Calculations on rhombohedral N3Y4 (space group R-3m) with linear response in r2SCAN yield an electron-phonon coupling constant λ of 0.20. Calculations on cubic LaPd3S4 (space group Pm-3n) with linear response in r2SCAN yield an electron-phonon coupling constant λ of 0.44. Calculations on orthorhombic GeRh with linear response in r2SCAN yield an electron-phonon coupling constant λ of 0.63. With linear response in r2SCAN, we obtain for TiSn2 (space group Fddd) an electron-phonon coupling constant λ of 0.71. Calculations on monoclinic C5Ta2Zr4 (space group C2/m) with linear response in r2SCAN yield an electron-phonon coupling constant λ of 0.33. With linear response in PBEsol, we obtain for tetragonal B2C2Y (space group P4/mbm) an electron-phonon coupling constant λ of 0.42. Measurements on it find an electron–phonon coupling constant of 0.4 (polycrystal, by McMillan's formula, McMillan formula with Tc = 1.0 K). With linear response in PBEsol, we obtain for orthorhombic In4Mg2Ti (space group Cmmm) an electron-phonon coupling constant λ of 0.56. Calculations on trigonal Ag3O (space group P-31m) with linear response in r2SCAN yield an electron-phonon coupling constant λ of 0.14. Calculations on Hf6CN5 (space group C2/m) with linear response in r2SCAN yield an electron-phonon coupling constant λ of 0.59. With linear response in r2SCAN, we obtain for tetragonal Rh8Ru (space group I4/mmm) an electron-phonon coupling constant λ of 0.352. Calculations on orthorhombic OSm3Zn (space group Cmcm) with linear response in r2SCAN yield an electron-phonon coupling constant λ of 0.55. With linear response in r2SCAN, we obtain for hexagonal N2Ti3Zn (space group P63/mmc) an electron-phonon coupling constant λ of 0.39.